Simulation summary

According to r2SCAN meta-GGA, TiSn3S8 [R-3m] (uniaxially strained by +2% along [1-100]) has an avg. transverse strain ε_T of -0.444 %. According to EAM (force field), elemental silver [Fm-3m] (uniaxially strained by -1.5% along [110]) has a cell volume per atom of 17.0 Å³/atom. Measurements on unstrained Ag (Fm-3m) find a volume of 17.06 Å³/atom (diffraction). According to DFT (PBEsol), HfSnGe4Si2O16 [C2/m] has a hole effective mass (harmonic mean over directions) of 1.497 m0. At the DFT-LDA level, WMo3Te8 [P-6m2] shows an electron band mass of 0.53 m0. At the PET-OMat-S (machine-learned potential) level, InGa2BN4 [P3m1] shows a heat of formation of -0.16 eV per atom. At the r²SCAN+D3(BJ) level, K2Te [Fm-3m] (at 2 GPa) shows a theoretical lowest direct bandgap of 3.036 eV. According to DFT (PBE), magnesium arsenide [Pn-3m] (in the unit cell of Mg3P2) (remark: without LO-TO splitting) has a highest phonon wavenumber at q = 0 (without LO–TO splitting) of 385 cm⁻¹. At the r2SCAN meta-GGA level, Heusler FeCo2Ge [Fm-3m] shows a heat of formation of -0.23 eV per atom. Measurements on FeCo2Ge (Fm-3m) find a formation enthalpy of -46.39 kJ/mol (powder, 298 K, high-temperature direct synthesis calorimetry).